Computed values

Task: estimate the GGA-PBEsol result for Hf1 N5 V2 Zr2 (space group R3̄m, rhombohedral) (+3% (112̄0) biaxial strain).
Answer: atomic volume 10.8 Å^3/atom

Experiment gives TiO2 (P42/mnm) a volume of 10.41 Å³/atom (diffraction).
Task: estimate the SCAN result for TiO₂ (titanium dioxide) (space group P4₂/nmc, tetragonal).
Answer: atomic volume 9.8 Å^3/atom

Task: estimate the DFT-LDA result for Ag1 Cu1 Ni2 (space group F4̄3m, cubic) (cell parameters taken from Ni₂CuSn).
Answer: calculated electronic band gap 0.00 eV

Q: What does SCAN give for CdGeN₂ (cadmium germanium nitride) (space group P3m1, trigonal)?
A: The calculated electronic band gap is 0.00 eV.

Q: What does rev-vdW-DF2 give for S2 Se1 Sn3 (space group C2/m, monoclinic) (-2% [001] uniaxial strain)?
A: The atomic volume is 24.9 Å^3/atom.

Q: What does r²SCAN give for ordered InP₀.₅As₀.₅ (space group Cm, monoclinic)?
A: The ΔHf is -0.38 eV atom⁻¹.

When WMoS2Se2 (alloy, P63/mmc) is measured, the optical gap is 1.74 eV (nanostructure, UV-Vis absorbance).
Q: What does GFN1-xTB (tight binding) give for WMoS2Se2 (space group P-6m2) (+3% biaxial strain in the (0001) plane, other dimensions held) (remark: doubtful: it relaxed to a cell whose proportions differ from the given one's by over 8%)?
A: The calculated electronic band gap is 0.11 eV.

Q: What does GGA-PBEsol give for a two-dimensional crystal of Cd1 P1 Se3 (+4% in-plane biaxial strain)?
A: The mean nearest-neighbour distance is 2.348 angstrom, the thickness d from the bottommost to the topmost atom is 3.440 angstrom, the d_min(Cd–first shell) is 2.870 angstrom and the maximum first-shell bond length around cadmium is 2.870 angstrom.

Task: estimate the PET-MAD-S 1.6+D3(BJ) (machine-learned potential) result for ordered Mg₀.₂₅Zn₀.₇₅O (space group P4̄3m, cubic) (-1.5% [001] uniaxial strain).
Answer: strain energy 0.385 meV atom⁻¹ and σ_uniaxial (tensile > 0) -0.694 GPa

Task: estimate the DFT-LDA result for TiV2NbO8 (space group Pm) (-1.5% uniaxial strain along [001]).
Answer: mean density of states in a window of roughly ±0.4 eV centred on EF 0.357 states/eV per atom, DOS spin polarization near EF 40.68 % and maximum site-projected spin moment 1.191 Bohr magnetons

Q: What does GGA-PBEsol give for Al1 As2 Ga4 In1 P4 (space group Cm, monoclinic) (+2% (100) biaxial strain)?
A: The conduction-band effective mass is 0.08 m0.

Task: estimate the LAK result for ordered In₁.₅Al₀.₅O₃ (space group R3, rhombohedral) (+0.8% (0001) biaxial strain).
Answer: calculated electronic band gap 2.81 eV

Task: estimate the MACE-MPA-0 (machine-learned potential) result for Mg4Zn3O7 (space group R3m).
Answer: bulk modulus B0 161 GPa

Q: What does GGA-PBE give for Cr1 Fe2 Ni1 (space group P4mm, tetragonal)?
A: The mean density of states in a window of roughly ±0.2 eV centred on EF is 0.872 states/eV per atom, the average vF is 3.163 10⁵ m/s, the DOS spin polarization near EF is -6.01 %, the maximum site-projected spin moment is 2.342 Bohr magnetons, the direction-averaged Drude plasma frequency is 5.120 eV and the free-carrier plasma energy in the ab plane is 5.485 eV.

Q: What does GGA-PBE give for ordered In₀.₅Sc₀.₅N (space group P4/mmm, tetragonal) (cell parameters taken from YScN₂)?
A: The mean nearest-neighbour distance is 2.360 angstrom and the average distance from the In site to its 6 nearest neighbors is 2.365 angstrom.

Q: What does GGA-PBEsol give for Ni1 Pd1 (space group R3̄m, rhombohedral)?
A: The net magnetization is 0.54 μB/atom.

Q: What does GGA-PBEsol give for ordered Hf₀.₅Ti₀.₅O₂ (space group I4₁/amd, tetragonal) (cell parameters taken from HfSiO₄)?
A: The mean nearest-neighbour distance is 1.785 angstrom and the average distance from the Ti site to its 4 nearest neighbors is 1.738 angstrom.

When MgGeO3 (Pbca) is measured, the optical gap is 5.68 eV (polycrystal, 295 K, diffuse reflectance).
Task: estimate the HSE result for MgGeO3 (space group R32).
Answer: calculated Eg^dir 4.877 eV

Task: estimate the GGA-PBE result for Mg2 O3 Zn1 (space group C2/m, monoclinic).
Answer: d_min(Zn–first shell) 2.160 angstrom and maximum first-shell bond length around zinc 2.172 angstrom

Task: estimate the GGA-PBE result for a two-dimensional crystal of Re1 S4 V1.
Answer: cell parameter a 3.127 angstrom, lattice parameter b 5.434 angstrom, mean nearest-neighbour distance 2.359 angstrom, thickness d from the bottommost to the topmost atom 3.061 angstrom, d_min(S–first shell) 2.354 angstrom and maximum first-shell bond length around sulfur 2.382 angstrom

Task: estimate the revPBE result for Ag1 Al1 Cs2 H6 (space group Fm3̄m, cubic).
Answer: mean density of states in a window of roughly ±0.2 eV centred on EF 0.021 states/eV per atom

Task: estimate the PBE+U result for Ag3 Cr2 O13 Ti4 (space group C2/m, monoclinic).
Answer: cell parameter a 14.90 angstrom, lattice parameter b 3.735 angstrom, cell parameter along the c axis 9.680 angstrom and lattice angle β of the conventional cell 103.5 deg

Task: estimate the SCAN result for Ir1 Ni1 Si2 (space group Pmn2₁, orthorhombic).
Answer: mean density of states in a window of roughly ±0.2 eV centred on EF 0.163 states/eV per atom

Task: estimate the RPBE result for a two-dimensional crystal of P (phosphorus) (uniaxially strained by +1.6% along a shortest lattice vector).
Answer: lowest optical phonon frequency at Γ (imaginary shown as negative) 147.3 cm-1